{"formula": "Tl4(CO3)Cl2", "sg": "Pmm2", "xc": "r2SCAN+rVV10", "calculated density [g/cm3]": 7.07, "cohesive energy of the solid [eV per atom]": 4.03}
{"formula": "CaYF5", "sg": "P4/mmm", "xc": "r²SCAN", "heat of formation [eV per atom]": -4.3}
{"formula": "CdZn3S4", "sg": "P-43m", "xc": "HSE06", "calculated E_g [eV]": 3.0, "measured": "Cd0.25Zn0.75S (alloy, P63mc): band gap 3.2 eV (film, optical absorption)"}
{"formula": "Zr5AlSn2", "sg": "I4/mcm", "xc": "r²SCAN", "heat of formation [eV per atom]": -0.6}
{"formula": "vanadium oxide dichloride", "sg": "C2/c", "xc": "r2SCAN+U+rVV10", "largest atomic magnetic moment [μ_B]": 0.73, "saturation magnetization [T]": 0.00, "E(lowest non-FM order) − E(FM) [meV per magnetic atom]": -2}
{"formula": "LuCmO3", "sg": "Pnma", "xc": "r²SCAN", "heat of formation [eV per atom]": -3.7}
{"formula": "CaPbTeO6", "sg": "P312", "xc": "r²SCAN", "rigidity modulus [GPa]": 47, "Young's modulus [GPa]": 121}
{"formula": "Mo3BC", "sg": "Cmcm", "xc": "r²SCAN", "bulk elastic modulus [GPa]": 314}
{"formula": "YCu2As2", "sg": "I4/mmm", "xc": "r²SCAN", "calculated density [g/cm3]": 6.96, "energy above the convex hull of competing phases [meV/atom]": 125, "cohesive energy of the solid [eV per atom]": 4.15, "DOS at E_F [per eV per atom]": 0.28}
{"formula": "GdHTe", "sg": "P-6m2", "xc": "r²SCAN", "largest atomic magnetic moment [μ_B]": 6.91, "saturation magnetization [T]": 0.00, "E(lowest non-FM order) − E(FM) [meV per magnetic atom]": -6}
{"formula": "Y3Pt7Be2", "sg": "R-3m", "xc": "PBE", "cell volume per atom [Å³/atom]": 17}
{"formula": "thallium(III) oxychloride", "sg": "Pmmn", "xc": "r²SCAN", "energy of exfoliation [meV/Å^2]": 3.2, "EA of the isolated monolayer [eV]": 6.43}
{"formula": "HfRe2BC", "sg": "Cmcm", "xc": "PBE", "total magnetic moment per atom [Bohr magnetons per atom]": 0.0}
{"formula": "Heusler Co2ZrSn", "sg": "Fm-3m", "xc": "PBE", "total magnetic moment per atom [Bohr magnetons per atom]": 0.5, "measured": "saturation moment per atom 0.378 μB (at 4.2 or 5 K)"}
{"formula": "Rb2Pb2Te3", "sg": "I213", "xc": "r²SCAN", "calculated density [g/cm3]": 4.72, "energy above the convex hull of competing phases [meV/atom]": 73, "cohesive energy of the solid [eV per atom]": 2.74}
{"formula": "iron thiogermanate", "sg": "I-42m", "xc": "r²SCAN", "largest altermagnetic band splitting [eV]": 0.41, "average altermagnetic (AM) splitting of opposite-spin bands [eV]": 0.165, "energy of the lowest non-altermagnetic order relative to the lowest altermagnetic order [meV per magnetic atom]": 2.2}
{"formula": "CuCrF6", "sg": "R-3", "xc": "r2SCANh", "heat of formation [eV per atom]": -2.5}
{"formula": "LuNi2H6", "sg": "Fm-3m", "xc": "r²SCAN", "cell volume per atom [Å³/atom]": 8}
{"formula": "Cs3LiPb4", "sg": "Pmmn", "xc": "HSE06", "calculated minimum vertical gap between the valence and conduction bands [eV]": 1.18}
{"formula": "Nb2SeI6", "sg": "P-1", "xc": "HSE06", "calculated E_g [eV]": 1.0}
{"formula": "DyPdPtIn", "sg": "R-3m", "xc": "PBE", "remark": "4f moments left out", "total magnetic moment per atom [Bohr magnetons per atom]": 0.0}
{"formula": "CaB2O4", "sg": "I-4", "xc": "r²SCAN", "total magnetic moment per atom [Bohr magnetons per atom]": 0.0}
{"formula": "Ce3Ga", "sg": "Pm-3m", "xc": "r²SCAN", "cell volume per atom [Å³/atom]": 26}
{"formula": "YbHfO3", "sg": "Pnma", "xc": "PBE", "heat of formation [eV per atom]": -3.3}
{"formula": "AlWO4", "sg": "C2/m", "xc": "r2SCAN+rVV10", "heat of formation [eV per atom]": -2.8}
{"formula": "Sc5Mg3Rh2Cd2", "sg": "F-43m", "xc": "r²SCAN", "heat of formation [eV per atom]": -0.5}
{"formula": "Sb2O3", "sg": "Iba2", "xc": "r2SCAN+D4", "calculated density [g/cm3]": 5.83, "energy above the convex hull of competing phases [meV/atom]": 22, "measured": "Sb2O3 (phase not stated): density 5.67 g/cm³ (printed as specific gravity)"}
{"formula": "CaCeF6", "sg": "Fm-3m", "xc": "HSE06", "calculated minimum vertical gap between the valence and conduction bands [eV]": 5.54}
{"formula": "Y2BiO3Br3", "sg": "C2/m", "xc": "r2SCAN+rVV10", "calculated density [g/cm3]": 6.10, "energy above the convex hull of competing phases [meV/atom]": -2, "cohesive energy of the solid [eV per atom]": 5.30}
{"formula": "Ba2ZrTiS6", "sg": "P3m1", "xc": "r2SCAN+rVV10", "total magnetic moment per atom [Bohr magnetons per atom]": 0.0}
{"formula": "Mn2VSn", "sg": "Fm-3m", "xc": "r²SCAN", "largest atomic magnetic moment [μ_B]": 3.71, "saturation magnetization [T]": 0.91, "absolute spin polarisation at the Fermi level [%]": 81}
{"formula": "ScBeCF", "sg": "R-3m", "xc": "PBEsol", "total magnetic moment per atom [Bohr magnetons per atom]": 0.0}